cubic double perovskite MoZnSr2O6, -2% strain applied along the [001] axis; CHGNet 0.3.0+D3(BJ) (machine-learned potential); volume 12.7 Å³ per atom [measured: unstrained MoZnSr2O6 (I4/m): volume 12.46 Å³/atom (diffraction)]
NbTaO5 (Pmn21); SevenNet-0 (machine-learned potential); volume 14.4 Å³ per atom
W4Se5S3 (Cm), (100)-plane biaxial strain: -2.4%; PBE+D3(BJ); volume 18.2 Å³ per atom
AlIn3N4 (P3m1); LDA; volume 14.0 Å³ per atom
InGaNAs (P3m1); PET-OMat-S (machine-learned potential); volume 19.8 Å³ per atom
SiGe (Cm); PET-OMat-S (machine-learned potential); volume 21.9 Å³ per atom
L12 AgPt3 (Pm-3m), (110)-plane biaxial strain: +1.5%; PET-OMat-S (machine-learned potential); volume 16.2 Å³ per atom [measured: unstrained AgPt3 (Pm-3m): volume 14.83 Å³/atom (diffraction)]
RuTiZrSr3O9 (P3m1); GGA-PBEsol; volume 12.5 Å³ per atom